{"compound": "alpha-PbO2-type SnO2", "measured": "SnO2 (Pbcn): band gap = 3.74 eV (film, optical transmission)", "method": "r²SCANh", "calculated minimum direct energy gap [eV]": 2.834}
{"compound": "GeSi7", "space_group": "P-43m", "method": "GW (G0W0 from PBE)", "calculated minimum direct energy gap [eV]": 0.865}
{"compound": "silver lithium oxide AgLi7O4", "space_group": "R-3m", "method": "PBEsol", "calculated minimum direct energy gap [eV]": 2.565}
{"compound": "indium silver oxide In3Ag5O4", "space_group": "Cm", "method": "PBEsol", "remark": "doubtful: the gap is so narrow that the bands may be crossed or inverted", "calculated minimum direct energy gap [eV]": 0.330}